First-principles data

ordered Sn0.5Si0.5 [Cm] by optB88-vdW (remark: doubtful: it includes the strain energy of another functional's geometry) → formation energy from the elements 0.2 eV atom⁻¹
strontium lanthanum tantalum oxide Sr2LaTaO6 [P21/c], neutral strontium vacancy, periodic cell with 40 atoms by PBEsol → theoretical HOMO-LUMO energy gap ΔE_HL 0.218 eV
Nb2Zr4C3N3 [C2/m], bismuth replacing zirconium, substitution level 1/12 by r²SCAN+SOC → DOS within ~0.4 eV of E_F 0.265 states/eV per atom
intermetallic Ba3LaAg4(110) surface [P4/mmm], 11.1 Å thick film by optB88-vdW → work function 1.5 eV
r-BN [R3m], neutral B interstitial, 64-atom cell by r2SCAN → theoretical largest spacing between adjacent energy levels near the Fermi level 1.261 eV, theoretical HOMO-LUMO energy gap ΔE_HL 1.261 eV [measured: undoped BN (3-layer polytype, R3m): optical gap 5.95 eV (8 K, micro-photoluminescence)]
ordered V3Te1.5Se0.5 [Amm2] by rev-vdW-DF2 (remark: doubtful: it relaxed to a cell whose proportions differ from the given one's by over 8%) → mean atomic volume 19 Å³/atom
CrCs4SeS3 [Cm] by PBEsol → theoretical band gap 0.6 eV
Al2NiCuAg4Te8 [C2] by PET-OMat-S (machine-learned potential) → Hill-averaged shear modulus G_H 5.85 GPa, Hill-averaged Young's modulus 16.82 GPa, highest zone-center phonon frequency of the computed cell 287.0 cm-1, ΔH_mix relative to Ag2CuAlTe4 (I-4) and Ag2NiAlTe4 (I-4) -1.798 meV atom⁻¹, Hill-averaged Poisson ratio 0.437, longitudinal sound speed in the polycrystalline material 3.033 km/s
potassium tin selenide K2SnSe3 [P-1], neutral potassium vacancy (6-fold site), periodic cell with 36 atoms by HSE06+SOC → theoretical largest spacing between adjacent energy levels near the Fermi level 1.327 eV, theoretical HOMO-LUMO energy gap ΔE_HL 1.327 eV, net μ_spin per cell 0.989 μB, largest atomic spin magnetic moment 0.276 μB, maximum absolute local orbital moment 0.002 μB
MgCu5 [C2/m], (110) surface, 10.0 Å film by LDA → work function 4.7 eV
intermetallic Au6Ag5In [Immm] by PET-MAD-S 1.6 (machine-learned potential) → bulk modulus B 102 GPa
RuKTeO6 [P312], neutral ruthenium interstitial, periodic cell with 27 atoms by SOGGA11 (remark: not the ground state) → net μ_spin per cell 7.001 μB, largest atomic spin magnetic moment 1.416 μB
Ruddlesden–Popper Ti2Sr3O7, tungsten replacing strontium (12-fold site), substitution level 1/12 by HSE06 (remark: doubtful: the moment doesn't fit the electron count, so bands are partly filled on this k-mesh) → theoretical largest spacing between adjacent energy levels near the Fermi level 2.206 eV, theoretical HOMO-LUMO energy gap ΔE_HL 0.000 eV, net μ_spin per cell 3 μB, largest atomic spin magnetic moment 1.650 μB [measured: undoped Ti2Sr3O7 (layered perovskite, I4/mmm): band gap 3.2 eV]
intermetallic SrMgAg2Zn [C2] by PBEsol → DOS within ~0.4 eV of E_F 0.497 states/eV per atom
RuIrO4 [I41md] by BLYP → formation energy from the elements -1.2 eV atom⁻¹
Y6PdIn2 [P-62m] by HSE06 → DOS within ~0.4 eV of E_F 1.021 states/eV per atom